## Ge$_{2}$SSe in Pmc2$_{1}$, 2D form, 4 layers thick
rev-vdW-DF2 results
remark: doubtful
IP: 4.48 eV
measured: Ge2SSe (alloy, Pnma): ionisation energy 5.6 eV (XPS)

## KICl$_{2}$ in C2/c, (001) slab, 13.0 Å thick layer
r²SCAN results
IP: 6.68 eV

## TiS$_{3}$ in Cmcm, 2D form, 2 layers thick
HISS results
IP: 6.05 eV

## MgLa$_{2}$HfO$_{6}$ in R-3, (11-20) slab, 8.6 Å thick layer
HSE06 results
IP: 6.62 eV

## SbS$_{2}$ in C2/m, 2D form, 1 ML
HISS results
IP: 6.14 eV

## AgTl$_{2}$VCl$_{6}$, film, in (10-10) orientation,, about 12 Å thick, orientation given in the ordered crystal's axes, with iodine in place of the outermost chlorine
HSE06 results
IP: 6.42 eV

## HfTiSSe3 in Pm, sheet, 1 layer
r²SCAN results
IP: 5.67 eV

## LiMgBN$_{2}$ in I-4m2, (100) slab, 15.1 Å thick layer
HSEsol results
IP: 5.57 eV